1. SnGeSeTe (P21/m): rVV10 calculated smallest direct gap 0.486 eV
2. Sc3InN4 (I4/mmm): HSE03 calculated smallest direct gap 1.590 eV
3. orthorhombic barium zinc oxide (Ba₃Zn₂O₅) (Immm): HISS calculated smallest direct gap 1.875 eV
4. tetragonal ordered MgS₀.₂Se₀.₈ (I4/mmm), +1.5% biaxial strain in the (001) plane: HSE06 hybrid DFT calculated smallest direct gap 2.858 eV
5. MgCd4S5 (I-4): r2SCAN+D4 calculated smallest direct gap 2.030 eV
6. trigonal indium aluminum nitride (InAl₂N₃) (P3m1), at 4.5 GPa: DSH calculated smallest direct gap 2.768 eV
7. Zn2Sn2As3Sb (C2), -2.4% biaxial strain in the (001) plane, other dimensions held: HISS calculated smallest direct gap 1.038 eV, energy relative to the unstrained cell 14.96 meV/atom, mean in-plane stress, positive in tension -3.970 GPa
8. tetragonal ordered In₀.₂₅Ga₀.₂₅Al₀.₅P (P4̄2m), +2.4% uniaxial strain along [001]: HSE06 hybrid DFT calculated smallest direct gap 2.231 eV, energy relative to the unstrained cell 4.055 meV/atom, uniaxial stress, positive in tension 2.153 GPa
9. monoclinic BiSbGeO₅ (Cm), +2.4% uniaxial strain along [001], other dimensions held: HSE06 hybrid DFT calculated smallest direct gap 3.529 eV, energy relative to the unstrained cell 3.073 meV/atom, uniaxial stress, positive in tension 2.759 GPa
10. rhombohedral K₃Sc₂AlSb₃H₃ (R3), on the lattice of Rb3Sc2AlSb3H3: HSE06 hybrid DFT calculated smallest direct gap 2.225 eV
11. Li2O (Pnma), +0.5% uniaxial strain along [010]: r2SCAN+D4 calculated smallest direct gap 6.618 eV
12. trigonal barium cadmium oxide (BaCd₂O₃) (P3̄m1): r2SCAN meta-GGA calculated smallest direct gap 1.573 eV
13. 1T-SnS₂: HSE06+D3 calculated smallest direct gap 2.831 eV; vs measured: smallest direct gap = 2.88 eV (optical measurement)
14. tetragonal Mg₃BN₃ (P4/mmm), +2.4% uniaxial strain along [110]: r2SCAN meta-GGA calculated smallest direct gap 0.695 eV
15. orthorhombic Li₂PbSSe₂ (Cmc2₁): HLE16 calculated smallest direct gap 1.141 eV
16. rhombohedral barium lead telluride (BaPbTe₂) (R3̄m), on the lattice of SrPbTe2: MS1 calculated smallest direct gap 1.851 eV
17. monoclinic CsH₂N (Cm), +2% biaxial strain in the (100) plane, other dimensions held: HSE06 hybrid DFT calculated smallest direct gap 3.078 eV, energy relative to the unstrained cell 0.918 meV/atom, mean in-plane stress, positive in tension 0.457 GPa
18. monoclinic LiCuGa₂Se₂S₂ (C2), -2.4% biaxial strain in the (010) plane: HSE06 hybrid DFT calculated smallest direct gap 2.523 eV, energy relative to the unstrained cell 5.502 meV/atom, mean in-plane stress, positive in tension -1.808 GPa
19. rhombohedral GaAlB₃N₅ (R3m), at 5 GPa: DD-r2SCANH+SOC calculated smallest direct gap 5.599 eV
20. Rb3RhH6 (Fm-3m): r2SCAN+SOC calculated smallest direct gap 3.298 eV
21. trigonal ordered In₀.₂₅Al₀.₇₅N (P3m1), +2% uniaxial strain along [0001]: r2SCANh calculated smallest direct gap 2.296 eV
22. SnGeSSe (R3m), +1.5% biaxial strain in the (0001) plane: HSE06 hybrid DFT calculated smallest direct gap 0.585 eV
23. rhombohedral potassium scandium chloride (K₃ScCl₆) (R3̄), +2.4% uniaxial strain along [0001]: HSE12 calculated smallest direct gap 6.399 eV, energy relative to the unstrained cell 1.004 meV/atom, uniaxial stress, positive in tension 0.437 GPa
24. orthorhombic calcium telluride (CaTe₃) (Aea2): ωB97X (remark: doubtful) calculated smallest direct gap 4.619 eV